Q: What does r2SCAN+U give for FrFeF3 [C2/c]?
A: The calculated direct gap E<sub>g</sub>^dir is 2.81 eV.

Task: estimate the r²SCAN result for LiAlF4 [I41md].
Answer: calculated direct gap E<sub>g</sub>^dir 8.38 eV

Q: What does HSE06 give for triclinic InLuRb<sub>2</sub>Br<sub>6</sub> [P1]?
A: The calculated direct gap E<sub>g</sub>^dir is 3.97 eV.

Q: What does HSE06 give for orthorhombic VAgRb<sub>2</sub>S<sub>4</sub> [Fddd]?
A: The calculated direct gap E<sub>g</sub>^dir is 2.23 eV.

Q: What does PBE give for orthorhombic MgLi<sub>2</sub>GeS<sub>4</sub> [Pmn2<sub>1</sub>]?
A: The calculated direct gap E<sub>g</sub>^dir is 2.63 eV.

Task: estimate the r2SCAN+rVV10 result for TlAlTi2O6 [Cmcm].
Answer: calculated direct gap E<sub>g</sub>^dir 3.30 eV

Q: What does HSE06 give for tetragonal Bi<sub>3</sub>Ca<sub>4</sub>Cs [P4/mmm]?
A: The calculated direct gap E<sub>g</sub>^dir is 0.93 eV.

Q: What does HSE06 give for rhombohedral CrFe<sub>3</sub>O<sub>6</sub> [R-3]?
A: The calculated direct gap E<sub>g</sub>^dir is 2.99 eV, the density is 5.27 g cm⁻³ and the energy relative to the most stable decomposition products is 4 meV per atom.

Task: estimate the r2SCAN+U+rVV10 result for trigonal MnTl<sub>2</sub>Br<sub>5</sub> [P3].
Answer: calculated direct gap E<sub>g</sub>^dir 1.70 eV

Task: estimate the HSE06 result for AlB3O3N(BO3) [P-6].
Answer: calculated direct gap E<sub>g</sub>^dir 6.99 eV

Task: estimate the r2SCAN+U result for Mn2O(PO4) [C2/c].
Answer: calculated direct gap E<sub>g</sub>^dir 1.06 eV

Task: estimate the HSE06 result for Ba2BiTaO6 [R-3].
Answer: calculated direct gap E<sub>g</sub>^dir 3.64 eV
Measurements on Ba2BiTaO6 (R-3) find a band gap of 3.2 eV (film, 40 nm, optical absorption).

Q: What does HSE06 give for LaSb3F12 [R3m]?
A: The calculated direct gap E<sub>g</sub>^dir is 6.55 eV.

Q: What does r²SCAN give for AgPbCu2Pd3O8 [C2/m]?
A: The calculated direct gap E<sub>g</sub>^dir is 0.40 eV.

Task: estimate the HSE06 result for orthorhombic AuBF<sub>4</sub> [Ccc2].
Answer: calculated direct gap E<sub>g</sub>^dir 2.59 eV

Q: What does HSE06 give for TlLaHf2S6 [Pmc21]?
A: The calculated direct gap E<sub>g</sub>^dir is 1.83 eV.

Q: What does PBE give for monoclinic WHfO<sub>5</sub> [C2/c]?
A: The calculated direct gap E<sub>g</sub>^dir is 2.67 eV.

Q: What does HSE06 give for orthorhombic mercuric fluoride [Pmm2]?
A: The calculated direct gap E<sub>g</sub>^dir is 1.92 eV.

Task: estimate the r2SCAN+U result for LiVSiO4 [Cmcm].
Answer: calculated direct gap E<sub>g</sub>^dir 1.73 eV

Q: What does HSE06 give for tetragonal In<sub>2</sub>ZnRbP<sub>3</sub> [P4<sub>2</sub>/mmc]?
A: The calculated direct gap E<sub>g</sub>^dir is 1.17 eV.

Task: estimate the HSE06 result for cubic NaRb<sub>2</sub>SbF<sub>6</sub> [Fm-3m].
Answer: calculated direct gap E<sub>g</sub>^dir 5.51 eV

Task: estimate the HSE06 result for monoclinic Pb<sub>5</sub>O<sub>4</sub>S [P2<sub>1</sub>/m].
Answer: calculated direct gap E<sub>g</sub>^dir 2.61 eV

Task: estimate the HSE06 result for trigonal thallium(I) selenide [P-3m1].
Answer: calculated direct gap E<sub>g</sub>^dir 0.50 eV

Q: What does r2SCAN+U give for rhombohedral RuFeMg<sub>2</sub>O<sub>6</sub> [R3]?
A: The calculated direct gap E<sub>g</sub>^dir is 1.70 eV.